antiperovskite Sc3InN (Pm-3m, cubic)
functional: r²SCAN
electron-phonon coupling constant λ: 0.171
electrons' mean free path at 300 K: 9.804 nm

rutile iridium dioxide, at a pressure of 1.5 GPa
functional: PET-MAD-S 1.6 (machine-learned potential)
volume: 10.6 Å³/atom
observed: IrO2 (P42/mnm) at ambient pressure: volume 10.68 Å³/atom (diffraction)

AgCu2Ge (Fm-3m, cubic)
functional: AM05
energy of formation: 0.09 eV/atom

LaZn (Pm-3m, cubic), ε_biax = -1.5% in the (110) plane
functional: PBEsol
lowest optical phonon at the zone centre (negative if imaginary): 118.9 cm⁻¹

NbSiC2 (P3m1, trigonal)
functional: r²SCAN
mean Fermi velocity: 2.975 10⁵ m/s
shear modulus (Hill average): 95.51 GPa
Young's modulus (Hill average): 247.0 GPa
elastic constant C11: 358.2 GPa
elastic constant C12: 120.8 GPa
elastic constant C13: 114.2 GPa

Ag2Sn (R-3m)
functional: PBEsol
resistivity times mean free path, ρλ (along c): 12.24 10⁻¹⁶ Ω m²

rock-salt scandium mononitride (Fm-3m, cubic)
functional: PBEsol
density of states within about 0.4 eV of the Fermi level: 0.040 states/eV per atom
shear modulus (Hill average): 167.2 GPa
Young's modulus (Hill average): 398.0 GPa
elastic constant C11: 429.6 GPa
elastic constant C12: 106.5 GPa
elastic constant C44: 171.1 GPa

GaP (gallium(III) phosphide), with the lattice vectors of GaAs
functional: PBE
theoretical smallest direct gap: 0.559 eV
observed: unstrained GaP (zincblende, F-43m): smallest direct gap 2.78 eV (300 K)

YAlN2 (P3m1, trigonal), ε_biax = -1.5% in the (0001) plane
functional: HSE06@PBE
theoretical band gap: 2.88 eV

AlB2-type HfB2 (P6/mmm), at 10 GPa
functional: r²SCAN
resistivity times mean free path, ρλ (along c): 22.89 10⁻¹⁶ Ω m²

rutile stannic oxide
functional: rigid-ion Morse (force field)
lowest optical phonon at the zone centre (negative if imaginary): 171.3 cm⁻¹

3R-silver indium oxide, ε_biax = +0.5% in the (0001) plane
functional: PBE
theoretical band gap: 0.30 eV
observed: unstrained AgInO2 (3-layer polytype, R-3m): band gap 2.1 eV (powder, diffuse reflectance)